## SrLi (#123)
SCAN results
remark: doubtful: it includes the strain energy of another functional's geometry
ΔH_mix from the Fm-3m end members Sr and Li: 7.130 meV per atom

## LaHfP2 (#166)
PBEsol results
electronic density of states near the Fermi level (within about 0.2 eV): 0.367 states/eV per atom
⟨v_F⟩: 6.485 10⁵ m/s
Hill shear modulus: 65.27 GPa
Young's modulus (Voigt–Reuss–Hill average): 163.8 GPa
elastic stiffness c11: 187.3 GPa
elastic stiffness c12: 53.55 GPa

## ordered Ga0.5Al0.5N (#123), +2% equibiaxial strain in (100), other strain components zero
r2SCAN results
calculated minimum direct band gap: 2.444 eV

## SrPtO3 (#186)
PET-MAD-S 1.6 (machine-learned potential) results
remark: without LO-TO splitting
top zone-centre optical mode: 666 1/cm

## C40 VSi2 (#180), (11-20)-plane biaxial strain: +1%
HSE06 results
remark: without LO-TO splitting
top zone-centre optical mode: 434 1/cm

## LaAuS2 (#58)
TPSSh results
calculated minimum direct band gap: 2.306 eV

## Sn2Ge3S2Te3 (#8), uniaxially strained by -0.5% along [100]
PBEsol results
wavenumber of the lowest-lying optical phonon at the Brillouin zone centre (negative if imaginary): 31.60 1/cm

## zincblende CdS, uniaxial strain ∥ [001]: +2%, transverse dimensions constant
r2SCAN results
elastic strain energy: 2.306 meV per atom
σ_uniaxial (tensile > 0): 1.438 GPa

## MnZnSe2 (#115)
rVV10 results
remark: not the ground state
Hill shear modulus: 14.67 GPa
Young's modulus (Voigt–Reuss–Hill average): 37.15 GPa
elastic stiffness c11: 64.51 GPa
elastic stiffness c12: 20.31 GPa
elastic stiffness c13: 19.14 GPa
elastic stiffness c33: 23.83 GPa

## Hg3SSe2 (#157)
PBEsol results
remark: without LO-TO splitting
top zone-centre optical mode: 257 1/cm

## Li5AgH4At2 (C222)
r2SCAN+D3(BJ)-ATM results
average electron effective mass: 0.67 mₑ

## Be2Cd2STe3 (#25)
PBEsol results
compression modulus: 55 GPa

## SrPb5Te6 (#12), P = 1.5 GPa
r2SCAN results
longest Te–neighbour distance in the first coordination sphere: 3.282 angstrom
volumetric change: -3.358 %

## Cu2VTeS3 (#8), (001)-plane biaxial strain: -0.75%
r2SCAN+D3(BJ) results
wavenumber of the lowest-lying optical phonon at the Brillouin zone centre (negative if imaginary): 77.11 1/cm

## hcp Cd (P63/mmc), at 6 GPa
optB86b-vdW results
remark: doubtful: the k-mesh, or the interpolation on it, may be too coarse
volume per atom: 20 Å³ per atom
experiment: Cd (P63/mmc) at ambient pressure: volume 21.59 Å³/atom (diffraction)

## Ag3Cu (#123)
PBEsol results
compression modulus: 127 GPa

## YRuRhAs2 (#119)
vdW-DF2 results
ΔH_f: -0.5 eV/atom

## BiHBr2 (#194), keeping the YHBr2 lattice
CAM-B3LYP results
calculated minimum direct band gap: 3.867 eV

## Sn2HfSiO8 (C2/m)
HSE06 results
calculated energy gap: 4.3 eV

## HfMo2N (Cmmm)
HSE03 results
volume per atom: 14 Å³ per atom

## InGa2Al3As6 (#156), keeping the InGa2Al3P6 lattice
r2SCAN results
wavenumber of the lowest-lying optical phonon at the Brillouin zone centre (negative if imaginary): 29.72 1/cm

## Ba2CdWO6 (#87)
r2SCAN results
remark: doubtful
reciprocal of the direction-averaged inverse hole effective mass: 0.854 mₑ

## MgZn3Se4 (Amm2)
LDA results
reciprocal of the direction-averaged inverse hole effective mass: 0.364 mₑ
mixing energy relative to MgSe and ZnSe in the P42/mnm structure: 17.58 meV per atom

## Sr2MnO3 (Immm), -1% uniaxial strain along [010]
r2SCAN results
wavenumber of the lowest-lying optical phonon at the Brillouin zone centre (negative if imaginary): 125.9 1/cm